Computed values

## Ga3PO7 (R3m)
DFT (LDA) results
atomic volume: 10.9 Å³ per atom
measured: volume 11.06 Å³/atom (293 K, diffraction)

## monoclinic La₂SeSPo (Cm, No. 8)
DFT (LDA) results
atomic volume: 30.8 Å³ per atom

## rhombohedral Ba₂STe (R3m, No. 160)
mBEEF results
atomic volume: 50.9 Å³ per atom

## ilmenite NiTiO3 (R-3), -1% uniaxial strain along [0001]
SevenNet-l3i5 (machine-learned potential) results
remark: not the ground state
atomic volume: 10.3 Å³ per atom
measured: unstrained NiTiO3 (R-3): volume 10.11 Å³/atom (diffraction)

## L12 AlPt₃
PET-OMat-S (machine-learned potential) results
atomic volume: 15.0 Å³ per atom

## Na4Be4AsP3 (I4mm), at 6 GPa
r2SCAN+D4 results
atomic volume: 14.6 Å³ per atom

## trigonal LaZrBiO₆ (P312, No. 149)
DFT-PBEsol results
atomic volume: 15.1 Å³ per atom

## orthorhombic Sr₂AgAuCu₂Si₄ (C222, No. 21)
HSE12s results
atomic volume: 18.9 Å³ per atom

## orthorhombic Al₃B₂As₅ (Imm2, No. 44), (100) plane strained biaxially by -3%
DFT-HSE06 results
atomic volume: 18.1 Å³ per atom

## Pd4Au (Immm)
HSEsol results
atomic volume: 14.9 Å³ per atom

## cubic Mg₆Tl₂N (Fm3̄m, No. 225)
DFT-r2SCAN results
atomic volume: 19.2 Å³ per atom

## 3C-SiC, (111) plane strained biaxially by +4.5%
PET-OMat-S (machine-learned potential) results
atomic volume: 11.4 Å³ per atom
measured: unstrained SiC (F-43m): volume 10.35 Å³/atom (diffraction)

## tetragonal TaNb₄ (I4/mmm, No. 139)
mBEEF results
atomic volume: 17.5 Å³ per atom

## orthorhombic NbWTi₂Si₄ (Pmm2, No. 25)
DFT-r2SCAN results
atomic volume: 15.1 Å³ per atom

## BaIrRhO6 (P312), +0.5% uniaxial strain along [0001]
DFT (LDA) results
atomic volume: 14.3 Å³ per atom

## orthorhombic Ga₅N₃O₃ (Pmm2, No. 25)
DFT-r2SCAN results
atomic volume: 12.3 Å³ per atom

## rhombohedral BaLa₂Ru (R3m, No. 160)
DFT-r2SCAN results
atomic volume: 39.1 Å³ per atom

## monoclinic Ga₆AsP₂Sb₃ (C2/m, No. 12)
DFT-HSE06 results
atomic volume: 20.5 Å³ per atom

## orthorhombic Ag₂SnTe₃ (Imm2, No. 44)
DFT-PBEsol results
atomic volume: 32.4 Å³ per atom

## cubic CaCdAgIn (F4̄3m, No. 216)
DFT-HSE06 results
atomic volume: 23.0 Å³ per atom

## tetragonal LaMgAg (I4/mmm, No. 139)
DFT-r2SCAN results
atomic volume: 26.3 Å³ per atom

## triclinic In₂Ga₄NP₄As (P1, No. 1)
DFT-HSE06 results
atomic volume: 20.6 Å³ per atom

## trigonal CsLiGeF₆ (P312, No. 149)
r2SCAN+rVV10 results
atomic volume: 16.3 Å³ per atom

## orthorhombic MgCd₃Te₄ (Pmm2, No. 25)
WC results
atomic volume: 34.5 Å³ per atom

## orthorhombic MnPtNi₄ (Cmmm, No. 65)
DFT-PBEsol results
atomic volume: 11.6 Å³ per atom

## hexagonal Zr₃In (P6₃/mmc, No. 194)
OFR2 results
atomic volume: 21.9 Å³ per atom
measured: Zr3In (Pm-3m): volume 22.18 Å³/atom (diffraction)

## monoclinic Sb₃GaSe₄Te₂ (Cm, No. 8)
rVV10 results
atomic volume: 29.6 Å³ per atom

## 1T-HfS₂ (P3̄m1, No. 164), (0001) plane strained biaxially by +1.5%
HSE06+D3(BJ) results
atomic volume: 21.4 Å³ per atom

## tetragonal V₂Ru (I4/mmm, No. 139)
revTPSS results
atomic volume: 13.1 Å³ per atom

## Mg2Pb3 (R-3m)
PET-OMAD-S (machine-learned potential) results
atomic volume: 26.7 Å³ per atom

## orthorhombic Ga₃NAs₂ (Imm2, No. 44)
DFT-HSE06 results
atomic volume: 18.4 Å³ per atom

## cubic Ti₄O (Pm3̄m, No. 221)
mBEEF results
atomic volume: 14.2 Å³ per atom